Crystal, Space group, Case, Theory, Remark, Valence band maximum below the vacuum level [eV], experimental value
zirconium titanate, -, "film, in (001) orientation,, approximately 8 Å in thickness, {001}-oriented with respect to the parent tetragonal axes", TPSS, -, 6.18, -
Mg3NP, "Pnma, orthorhombic", "(1 0 0) surface, 11.8-Å-thick slab", DFT-PBE, -, 3.40, -
molybdenum ditelluride, -, two-dimensional crystal, DFT (LDA), -, 5.10, -
CdMg2O3, "Immm, orthorhombic", "(0 1 0) surface, 4.4-Å-thick slab", rVV10, -, 5.23, -
HgCdTe2, "P3m1, trigonal", "(11-20) surface, 9.2-Å-thick slab", hybrid DFT (HSE06), -, 5.70, -
Sn2Hf2Se3S5, "Cm, monoclinic", "two-dimensional crystal, layer number N = 1", HSEsol, doubtful, 6.85, -
CdHgZn3S5, R3m, "(11-20) surface, 7.8 Å film", DFT-PBEsol, -, 5.97, -
Ge2SSe, P21/m, "sheet, 2 layers", HSE06@PBE, -, 5.14, "Ge2SSe (alloy, Pnma): ionisation energy = 5.6 eV (XPS)"
Hf2SeS3, -, two-dimensional crystal, optB88-vdW, doubtful, 6.28, -
GaInN2, "P3m1, trigonal", "(11-20) surface, 5.0-Å-thick slab", HSE06@PBE, -, 6.05, -
alpha-gallium oxide, -, "(0001) surface, 9.0-Å-thick slab", HSE06@PBE, -, 7.99, -
Ga2Al4Te3Se3, -, two-dimensional crystal, DFT (LDA), doubtful, 5.19, -